Simulation summary

Formula & Symmetry & System & measured & Method & Remark & Result \\
\hline
hexagonal SrO & P6$_{3}$/mmc & started as wurtzite & SrO (Fm-3m): smallest direct gap = 5.79 eV (at X, at an unstated temperature, by optical measurements, on a single crystal) & r2SCAN0 & - & calculated E$_{g}$ (direct) 4.928 eV; total energy with respect to the NaCl-type structure 91.67 meV atom⁻¹ \\
hexagonal CuBaP & P6$_{3}$/mmc & - & - & DFT (PBEsol) & doubtful & intrinsic resistivity at 300 K 48 uOhm cm \\
rhombohedral ordered AlAs$_{0.2}$Sb$_{0.8}$ & R3m & at 0.5 GPa & - & DFT (r2SCAN) & without LO-TO splitting & highest phonon wavenumber at q = 0 (without LO–TO splitting) 364 cm-1 \\
tetragonal Zr$_{2}$YN$_{3}$ & I4/mmm & - & - & PET-MAD-S 1.6 (machine-learned potential) & - & atomic volume 13 Å^3/atom \\
HfW & Fd-3m & - & - & optB88-vdW & - & calculated VBM–CBM gap 0.0 eV \\
tetragonal Mg$_{2}$Rb$_{2}$PSb & P4mm & - & - & PET-MAD-S 1.6 (machine-learned potential) & without LO-TO splitting & highest phonon wavenumber at q = 0 (without LO–TO splitting) 296 cm-1 \\
tetragonal Ca$_{2}$LiPO & P4/mmm & - & - & DFT-LDA & - & calculated E$_{g}$ (direct) 0.362 eV \\
orthorhombic InSc$_{3}$YN$_{5}$ & Imm2 & - & - & hybrid DFT (HSE06) & - & unit cell dimension a 3.253 Å; lattice constant b 4.613 Å; length of lattice vector c 16.26 Å; density 5.560 g/cm^3; average nearest-neighbour interatomic distance 2.264 Å \\
cubic AuCuDy$_{2}$ & Fm$\bar{3}$m & +1.5% shear strain between [110] and [001] & - & DFT (PBEsol) & - & average DOS within approximately ±0.2 eV of the Fermi level 3.974 states/eV per atom; mean Fermi speed 0.865 10⁵ m/s; DOS spin polarization near E$_{F}$ -85.83 %; maximum spin magnetic moment on a single atom 4.655 μ_B; E$_{strained}$ − E$_{unstrained}$ -51.82 meV atom⁻¹; shear stress component 0.372 GPa \\
tetragonal AuPdZr$_{4}$ & P4/mmm & - & - & DFT (r2SCAN) & without LO-TO splitting & highest phonon wavenumber at q = 0 (without LO–TO splitting) 226 cm-1 \\
GaMoO4F & P4/nmm & at 4 GPa & - & SOGGA & - & atomic volume 13 Å^3/atom \\
monoclinic Sn$_{5}$Si$_{7}$ & Cm & at 1.5 GPa & - & DFT (r2SCAN) & without LO-TO splitting & highest phonon wavenumber at q = 0 (without LO–TO splitting) 489 cm-1 \\
triclinic Ca$_{2}$AsP$_{3}$N$_{8}$ & P1 & - & - & DFT (r2SCAN) & - & Γ-point frequency of the computational cell's topmost phonon branch 1206 cm-1; ΔE$_{mix}$ vs. Cc CaP$_{2}$N$_{4}$ and Cc CaAs$_{2}$N$_{4}$ 9.609 meV atom⁻¹ \\
Ni2PtAg3Bi6 & R-3 & - & - & DFT (r2SCAN) & - & unit cell dimension a 7.542 Å; length of lattice vector c 17.00 Å; density 11.24 g/cm^3; average nearest-neighbour interatomic distance 2.768 Å; shortest bond length from Pt to its first coordination sphere 2.846 Å; longest Pt bond length in the first coordination shell 2.847 Å \\
orthorhombic Al$_{3}$Li & Cmmm & - & - & SCAN+rVV10 & - & average DOS within approximately ±0.2 eV of the Fermi level 0.370 states/eV per atom; mean Fermi speed 11.10 10⁵ m/s \\
ZrSn & Cmcm & - & - & DFT (PBEsol) & doubtful & mean Fermi speed 3.492 10⁵ m/s \\